trigonal HgSnSe(11-20) (space group P3m1, trigonal), t_film = 6.2 Å
functional: TASK
calculated minimum vertical band gap: 2.228 eV

orthorhombic RbH2OF (space group Pnma, orthorhombic), Se incorporated on the F sublattice (SeF), 1 out of 8
functional: r2SCAN
unit-cell parameter a: 8.006 Å
lattice constant b: 4.300 Å
cell length c: 8.750 Å
average of the 2 shortest interatomic distances from the doping site: 2.237 Å
change in cell volume per atom: 9.028 %

ZrIrSi (space group Pnma), (100) surface, 6.5 Å film
functional: SCAN+rVV10
calculated band-gap energy: 0.00 eV
experiment: bulk ZrIrSi (Pnma): band gap 0 eV (a metal, no gap)

tetragonal BeTl2GeTe4(001) (space group I-42m, tetragonal), t_film = 16.4 Å
functional: HSEsol
E_vac − E_CBM: 4.41 eV

triclinic Ni8SnAs2(100) (space group P-1, triclinic), t_film = 4.1 Å
functional: LDA
work function Φ: 4.74 eV

orthorhombic LaRu2AlO6 (space group Pmn21, orthorhombic)
functional: PBEsol
unit-cell parameter a: 7.539 Å
lattice constant b: 5.554 Å
cell length c: 5.146 Å

rhombohedral Ag3AuIn4O8 (space group R-3m, rhombohedral)
functional: OFR2
remark: doubtful: it includes the strain energy of another functional's geometry
ΔEf: -1.15 eV/atom

monoclinic Hf5SnSb2 (space group C2/c, monoclinic), Al incorporated on the Sn sublattice (AlSn), 1 out of 4
functional: r2SCAN
substitution energy: -0.76 eV

tetragonal SrRh2Ga2(100) (space group I4/mmm, tetragonal), t_film = 6.5 Å
functional: HISS+SOC
calculated band-gap energy: 0.00 eV

tetragonal TaMo3 (space group P4/mmm, tetragonal), Pb incorporated on the Mo sublattice (PbMo) (site 1 of 4), 1 out of 24
functional: HSE06
remark: doubtful
substitution energy: 2.69 eV

cubic Fr2PdH6(110) (space group Fm-3m, cubic), t_film = 9.6 Å
functional: PBEsol
calculated band-gap energy: 3.24 eV

monoclinic Na2YScSe4 (space group P2/m, monoclinic), neutral Y vacancy (VY), 32-atom simulation cell
functional: HSE06+SOC
remark: doubtful: a hybrid seldom loses a moment, so this one has probably kept a false state from its start
calculated largest Eg near the Fermi energy: 2.130 eV
calculated E_LUMO − E_HOMO: 0.000 eV
total magnetic moment per cell: 0.002 μB
maximum local spin moment: 0.000 μB